{"compound": "Ti3Ta2Nb3C4", "space_group": "P3m1", "system": "+3.6% biaxial strain in the (0001) plane", "method": "r²SCAN", "lattice constant a [Å]": 3.205, "lattice parameter c [Å]": 19.44, "crystal density [g/cc]": 7.992, "mean NN distance [Å]": 2.200, "shortest Ta–neighbor distance in the first coordination shell [Å]": 2.199, "longest center-to-vertex distance in the Ta coordination polyhedron [Å]": 2.211}
{"compound": "W", "space_group": "Im-3m", "lab value": "volume = 15.85 Å³/atom (diffraction)", "method": "PW91", "volume [Å³/atom]": 16.2}